First-principles data

## NbAu [P4/nmm], (110) surface
r2SCAN results
surface formation energy: 1.66 J m-2

## TiCrSi₄ [P2]
r2SCAN results
site magnetic moment (max.): 1.07 μB
saturation magnetization: 0.00 T
magnitude of the spin polarisation P at the Fermi energy: 0.00 %
ferromagnetic stabilization energy relative to the lowest competing magnetic order: -15 meV per magnetic atom

## BaAg₈Al₄ [I4/mmm]
r2SCAN results
magnetization M: 0.00 μ_B/atom

## cubic MoF₆
r2SCAN+D4 results
density ρ: 2.66 g cm⁻³
energy relative to the most stable decomposition products: 34 meV atom⁻¹
observed: density 2.88 g/cm³ (cubic, 278 K)

## Ba₂YInSe₅ [Cmc2₁]
r2SCAN+rVV10 results
magnetization M: 0.00 μ_B/atom

## MnFe2Sn3 [Cmmm]
r2SCAN results
rigidity modulus: 53 GPa
Young's modulus E: 126 GPa

## HfTaC₂ [R3̄m]
r2SCAN results
RMS Fermi velocity vF,rms: 7.82 10⁵ m/s
plasma frequency along the a axis: 5.13 eV
intraband plasma frequency for b-axis polarisation: 5.13 eV
unscreened plasma frequency along c: 5.06 eV

## Ti4GaC2 [Cmcm]
r2SCAN+rVV10 results
formation energy from the elements: -0.82 eV/atom

## MgZnSi₂P₄ [I4̄]
r2SCAN+rVV10 results
density ρ: 2.83 g cm⁻³
energy relative to the most stable decomposition products: 17 meV atom⁻¹
cohesive energy of the solid: 3.85 eV/atom

## AlTi₄N₃ MAX phase
r2SCAN results
density ρ: 4.81 g cm⁻³
energy relative to the most stable decomposition products: -23 meV atom⁻¹
cohesive energy of the solid: 6.23 eV/atom
N(EF): 0.15 per eV per atom
observed: density 4.6 g/cm³ (polycrystal, less than 1 vol% TiN)

## Mn₃Ir [P6₃/mmc]
r2SCAN results
bulk modulus: 136 GPa

## Sc₂PbTe [R3̄m]
r2SCAN+rVV10 results
formation energy from the elements: -0.95 eV/atom

## Ni₇Zn₆Ge₂ [Fd3̄m]
r2SCAN results
magnetization M: 0.00 μ_B/atom

## KAlSb4 [Pnma]
r2SCAN+rVV10 results
lattice contribution to the thermal conductivity along a at 300 K (Boltzmann transport, r2SCAN functional): 0.81 W m⁻¹ K⁻¹
lattice thermal cond. κ_latt ∥ b (T = 300 K, r2SCAN, Boltzmann eq.): 3.30 W m⁻¹ K⁻¹
c-axis κ_lat at 300 K from first-principles Boltzmann transport (r²SCAN): 0.79 W m⁻¹ K⁻¹
phonon mean free path at which the normalized cumulative κL reaches 0.5 (BTE with r2SCAN, T = 300 K): 16.9 nm
average LTC at 300 K excluding isotope scattering, from r2SCAN Boltzmann transport calculations: 1.66 W m⁻¹ K⁻¹
fractional four-phonon contribution to the inverse lifetime of heat-carrying phonons at 300 K from Boltzmann transport theory at the r2SCAN level: 12.1 %

## thortveitite-type Y₂Si₂O₇, temperature: 300
HSE06 results
HSE06 κph(300 K) along the crystallographic c axis from the Peierls–Boltzmann equation: 9.54 W m⁻¹ K⁻¹
observed: thermal conductivity 6.3 W/(m K) (polycrystal, 295 K, steady-state thermoreflectance)

## zinc-blende CoO
Boltzmann equation in r2SCAN results
ratio of coherence conductivity κc to total lattice thermal conductivity κL at 300 K (BTE with the r2SCAN functional): 1.71 %
average phonon linewidth-to-frequency ratio at 300 K from the Boltzmann transport equation with r2SCAN: 0.65 %

## ZrSb12O20 [I23]
r2SCANh, of the electrons alone, at long wavelengths results
birefringence δ: 0.000
refractive index n: 2.338

## BaCu₂SnSe₄ [Ama2]
HSE06 results
calculated minimum direct energy gap: 1.57 eV
observed: band gap 1.72 eV (powder)

## ZrNbRh₆ [P6₃/mmc]
phonons alone in r2SCAN, at 300 K results
electron mean free path λ at 300 K (r2SCAN, with any SOC correction): 7.8 nm
phonon contribution to the electrical resistivity at 300 K at the r2SCAN level, with any spin-orbit coupling (SOC) correction included: 15.07 μΩ cm

## ilmenite-type CuVO₃ [R3̄]
r2SCAN+U results
calculated minimum direct energy gap: 1.13 eV

## Nb3B4 [Immm]
r2SCAN, from the Fermi surface results
directionally averaged Drude plasma energy: 5.68 eV

## Cu₂ZnSnTe₂Se₂ [C2]
r2SCAN+rVV10 with the gap of HSE06, with independent particles results
film extinction coefficient at 365 nm: 1.00
optical constant n of the film at a wavelength of 365 nm: 2.99

## RhPt₃Bi₈ [P2/m], (212̄) surface plane
r2SCAN+rVV10 results
surface formation energy: 0.92 J m-2

## CuAu-ordered CuInS₂
r2SCAN results
mean linear thermal expansion coefficient at 300 K within the full quasi-harmonic approximation (r2SCAN): 9.4 ppm/K
absolute ratio of negative- to positive-Grüneisen mode contributions to thermal expansion at 300 K, calculated with r²SCAN: 10 %

## Mg₄ZnO₅ [C2/m]
Boltzmann equation in r2SCAN results
ratio of coherence conductivity κc to total lattice thermal conductivity κL at 300 K (BTE with the r2SCAN functional): 4.58 %
max/min LTC anisotropy at 300 K (DFT-r2SCAN + BTE): 1.86
300 K lattice thermal conductivity (LTC) in the lowest-κ direction from r2SCAN Boltzmann transport calculations: 11.38 W m⁻¹ K⁻¹
mean phonon Γ/ω (r2SCAN, 300 K): 1.4 %
r²SCAN-calculated mean κph at 300 K: 16.25 W m⁻¹ K⁻¹

## BiZr₂O₂ [I4/mmm], (103) surface plane
r2SCAN+rVV10 results
surface formation energy: 1.17 J m-2

## layered LiNbO₂
DD-r2SCANH with spin-orbit coupling results
offset of the lowest direct gap above the band gap computed with DD-r²SCANH: 0.00 eV

## ZrSnO3 [R-3]
Boltzmann equation in r2SCAN+rVV10 results
ratio of coherence conductivity κc to total lattice thermal conductivity κL at 300 K (BTE with the r2SCAN functional): 2.00 %
average phonon linewidth-to-frequency ratio at 300 K from the Boltzmann transport equation with r2SCAN: 2.10 %
r2SCAN BTE lattice thermal conductivity at 300 K, averaged over x, y and z: 10.98 W m⁻¹ K⁻¹

## CaDyScSe₄ [P2/m]
r2SCAN results
absolute ratio of negative- to positive-Grüneisen mode contributions to thermal expansion at 300 K, calculated with r²SCAN: 4 %
mean linear thermal expansion coefficient at 300 K within the full quasi-harmonic approximation (r2SCAN): 11.5 ppm/K

## BiSbTe₂S [R3m]
r2SCAN results
calculated band gap: 0.65 eV

## GdRhIn₂ [Cmcm]
r2SCAN results
bulk modulus: 94 GPa

## BiAl(BO₃)₂ [R3̄]
HSE06 with spin-orbit coupling where it matters, over all directions results
CBM effective mass: 4.08 mₑ